At the r2SCAN+rVV10 level, PbMgF6 (R-3) shows a heat of formation of -2.79 eV/atom. Experimentally, LaOI (P4/nmm) has an optical gap of 4.82 eV (powder, diffuse reflectance edge). According to r2SCAN+rVV10, LaOI (P4/nmm) has a calculated E$_g$ (direct) of 3.73 eV. At the r²SCAN level, CuF$_3$ (Fd$\bar{3}$m) shows a largest site-resolved magnetic moment of 1.16 μ_B, a J$_s$ of 0.00 T and an energy advantage of parallel spin alignment over the best alternative arrangement of -111 meV per magnetic atom. Experimentally, Bi2Te3 (R-3m) has a smallest direct gap of 0.18 eV. According to HSE, tellurobismuthite (Bi$_2$Te$_3$) has a calculated E$_g$ (direct) of 0.96 eV. At the HSE level, BeCN$_2$ (I$\bar{4}$m2) shows a heat of formation of -0.45 eV/atom. According to GGA-PBEsol, CuBrCl (P21) has a frontier d-band width of 1.30 eV, a maximum hopping amplitude t$_{max}$ of the frontier d bands of 0.095 eV, a dimensionality of the network of ions linked by large transfer integrals of 3 and a spread of the on-site energies of the frontier d orbitals of 0.52 eV. At the r²SCAN level, ZrPt (Pnma) shows a net spin moment of 0.00 μB/atom. According to PBEsol+U+V (U and V by linear response), CrMoO$_4$ (Cmmm) (element: Mo) has a PBEsol+U+V band gap of 1.17 eV. At the r2SCAN+rVV10 level, CsCa(OH)$_3$ (R3) shows an average volume per atom of 13.2 Å³/atom. According to r2SCAN+rVV10 with independent particles and HSE06's gap, at long wavelengths, LiAg2SbS3 (Cc) (gap: HSE06, wavelength: 589, thickness: 500) has a long-wavelength refractive index (IPA) of 2.67 and an independent-particle birefringence Δn in the long-wavelength limit of 0.163. Measurements on SnO2 (P42/mnm) find a band gap of 3.6 eV (bulk). At the G0W0 with the Wannier-Mott model (from r2SCAN) level, rutile SnO2 (P42/mnm) (remark: with the binding by the Wannier-Mott model) shows a calculated optical band gap (G0W0-BSE) of 3.26 eV. According to GGA-PBE, WPd$_8$ (I4/mmm) has a heat of formation of -0.13 eV/atom. As measured, RbVCl3 (P63/mmc) has a volume of 25.77 Å³/atom (diffraction). According to PBE+U, RbVCl3 (P63/mmc) has an average volume per atom of 27.8 Å³/atom. At the GGA-PBE level, Ce$_2$PtIn$_8$ (P4/mmm) shows a shear elastic modulus of 34.7 GPa and a Young modulus of 88 GPa. According to r2SCAN+U, KBaCrF$_6$ (F$\bar{4}$3m) has a mass density of 4.25 g/cm^3. Experimentally, LiCdBO3 (P-1) has a density of 4.5 g/cm³ (α, triclinic). At the GGA-PBE level, LiCdBO$_3$ (P$\bar{1}$) shows a mass density of 4.29 g/cm^3, an energy above the convex hull of competing phases of -33 meV/atom and a crystal binding energy relative to isolated atoms of 4.96 eV/atom. According to r2SCAN+U, Na$_4$FeOF$_4$ (P2$_1$/m) has a heat of formation of -2.59 eV/atom. At the r²SCAN level, Rb$_2$Mn$_3$O$_4$ (C2/c) shows a net spin moment of 0.00 μB/atom. When AlF3 (R-3c) is measured, the band gap is 11.0 eV (approximate value). At the r²SCAN level, AlF$_3$ (P$\bar{6}$2c) shows a calculated E$_g$ (direct) of 8.50 eV. According to r2SCAN+D4, (H$_3$O)Cl$_5$ (Pmn2$_1$) has a net spin moment of 0.00 μB/atom. Measurements on Ni3V2O8 (Cmce) find a volume of 10.70 Å³/atom (diffraction). According to r2SCAN+U, Ni$_3$V$_2$O$_8$ (Cmce) has an average volume per atom of 10.7 Å³/atom. At the r²SCAN level, Heusler LiNi$_2$Ge shows a bulk modulus K of 148 GPa. At the r²SCAN level, Mn2FeSi (P4/nmm) shows a heat of formation of -0.25 eV/atom. According to r2SCAN+U, BiCoO$_3$ (Cc) has a net spin moment of 0.00 μB/atom.